Computed values

rhombohedral Cs6OCl4 [R-3c], +0.8% uniaxial strain along [11-20] by PET-OMAD-S (machine-learned potential) -> E(ε) − E(0) 0.119 meV atom⁻¹, applied uniaxial stress (σ > 0 for tension) 0.126 GPa
tetragonal ordered Ge0.1Si0.9 [I-4m2], +0.8% uniaxial strain along [100] by GFN1-xTB (tight binding) -> average volume per atom 22 Å³ per atom
rhombohedral SbVC2 [R3m] by PBE+D3(BJ) (remark: without LO-TO splitting) -> highest Γ-point phonon frequency 708 cm-1
rhombohedral ordered W0.5Mo0.5N [R3], +2.4% biaxial strain in the (11-20) plane by MACE-MPA-0 (machine-learned potential) -> E(ε) − E(0) 28.38 meV atom⁻¹, average in-plane normal stress (+ tensile, − compressive) 18.20 GPa
monoclinic CdV2O6 [C2/m] by SCAN (remark: doubtful: it includes the strain energy of another functional's geometry) -> heat of formation -2.3 eV per atom
tetragonal PbGe5 [I-4m2] by revTPSS -> heat of formation 0.2 eV per atom
rhombohedral Ti3Mo3Co7 [R3m], +1.5% biaxial strain in the (11-20) plane by MACE-MPA-0 (machine-learned potential) -> average volume per atom 13 Å³ per atom
rhombohedral IrCu5 [R-3m] by DFT-PBE -> average volume per atom 13 Å³ per atom
tetragonal NaLiFe2Sb2 [P4mm] by MACE-MPA-0 (machine-learned potential) -> Voigt–Reuss–Hill shear modulus 9.47 GPa, VRH-averaged elastic modulus E 26.21 GPa, c11 46.63 GPa, c12 40.87 GPa, c13 29.14 GPa, c33 49.28 GPa
Sn3N4 [I-43d] by PET-OMat-S (machine-learned potential) -> average volume per atom 15 Å³ per atom
tetragonal LuNi2Si2 [I4/mmm], -2% biaxial strain in the (001) plane by DFT-r2SCAN -> lattice strain perpendicular to the (001) planes 1.911 %
rhombohedral InScO3 [R3c] by MACE-MPA-0+D3(BJ) (machine-learned potential) -> c44 74.12 GPa
rhombohedral MgZn4S4Se [R3m] by PET-OMat-S (machine-learned potential) -> heat of formation -0.9 eV per atom
rocksalt SnSe, -0.75% uniaxial strain along [001] by PET-OMat-S (machine-learned potential) -> E(ε) − E(0) 0.598 meV atom⁻¹, applied uniaxial stress (σ > 0 for tension) -0.920 GPa
cubic BaZrO3 [Pm-3m], started as R3m by DFT-PBEsol -> calculated minimum direct energy gap 3.357 eV [measured: smallest direct gap = 4.89 eV (cubic perovskite, UV-visible transmittance)]
trigonal Ta2NbC3 [P-3m1] by MACE-MPA-0 (machine-learned potential) -> average volume per atom 11 Å³ per atom
rutile MoO2 by DFT-PBEsol -> heat of formation -1.8 eV per atom [measured: formation enthalpy = -130 kcal/mol (tetragonal, TiO2 type, 298 K)]
NiClI, two-dimensional structure by PET-OMat-S (machine-learned potential) (remark: without LO-TO splitting) -> highest Γ-point phonon frequency 225 cm-1
cubic AgAu2Sn [F-43m] by RPBE (remark: doubtful: it includes the strain energy of another functional's geometry) -> heat of formation 0.0 eV per atom
InGaS3 [C2/m] by DFT-PBEsol -> m_e* 0.12 mₑ
Li2AgCl3 [Immm] by DFT-HSE06 -> calculated minimum direct energy gap 5.306 eV
tetragonal SrCuO2 by SevenNet-l3i5 (machine-learned potential) -> heat of formation -1.7 eV per atom
rhombohedral TaVC2 [R-3m] by revPBE -> DOS within ~0.2 eV of E_F 0.418 states/eV per atom, mean magnitude of the group velocity on the Fermi surface 4.829 10⁵ m/s
cubic ordered Al0.75In0.25As [P-43m], -0.5% uniaxial strain along [110] by HSE06@PBE -> calculated bandgap 1.9 eV